Crystal	Space group	System	Functional	Remark	Cell volume per atom [A^3/atom]	measured
Pt5Zn3	R-3m	-	optB88-vdW	-	15.1	-
B2 ScRu	-	-	vdW-DF3-opt2	-	16.1	volume 16.43 Å³/atom (diffraction)
CsAcSe2	P63/mmc	+1.6% (11-20) biaxial strain	optB86b-vdW	-	38.6	-
orthorhombic barium lead oxide	-	-	vdW-DF-cx	-	15.9	volume 15.44 Å³/atom (diffraction)
RhSn2	Fm-3m	+1% biaxial strain in the (001) plane	r2SCAN+rVV10	-	21.3	unstrained RhSn2 (I4/mcm): volume 19.25 Å³/atom (diffraction)
PdCu3	Cmcm	-	r2SCAN+SOC	-	12.5	PdCu3 (P4/mmm): volume 12.50 Å³/atom (diffraction)
CaZn2As2	P-3m1	-	DFT (LDA)	-	19.6	volume 21.03 Å³/atom (diffraction)
hexagonal Na3Sb	P63/mmc	at 2 GPa	CHGNet 0.3.0 (machine-learned potential)	-	27.2	Na3Sb (P63/mmc) at ambient pressure: volume 29.48 Å³/atom (diffraction)
Ta2V2WCr	P4mm	-	DFT (r2SCAN)	-	15.0	-
ZnAl2GeN4	Pm	-	hybrid DFT (HSE06)	-	10.9	-
InGaPSb	P21/m	-	DFT (r2SCAN)	-	23.3	-
RuAuZn2	Fm-3m	-	DFT (r2SCAN)	-	14.2	-
Pt2S3Te	P3m1	+1.5% (0001) biaxial strain	BEEF-vdW	doubtful: it relaxed to a cell whose proportions differ from the given one's by over 8%	22.3	-
LaInGe2	P-3m1	-	DFT (r2SCAN)	-	25.2	-
YScF6	Fm-3m	-	PET-MAD-S 1.6 (machine-learned potential)	-	18.4	-
Mg6TiO8	Fm-3m	+0.75% [001] uniaxial strain	SevenNet-0 (machine-learned potential)	-	10.4	-
InAl3AsSb3	Cm	+3% biaxial strain in the (001) plane	r2SCAN+D4	-	29.7	-
VW	P-3m1	(3+3) SL	PET-OMAD-S (machine-learned potential)	-	14.4	-
Al2AsSb	P-4m2	-1% [110] uniaxial strain	MS2	-	25.9	-
YCuIn3	I4mm	-	DFT (LDA)	-	21.2	-
TiVNi	I4mm	-	DFT (r2SCAN)	-	13.3	-
W	Im-3m	+1% uniaxial strain along [111]	DFT-PBEsol	-	15.7	unstrained W (Im-3m): volume 15.85 Å³/atom (298 K, diffraction)
ZrNiCuZn	F-43m	-	DFT-PBEsol	-	14.0	-
vanadium trialuminide	Pm-3m	at 12 GPa	DFT-PBEsol	-	13.4	-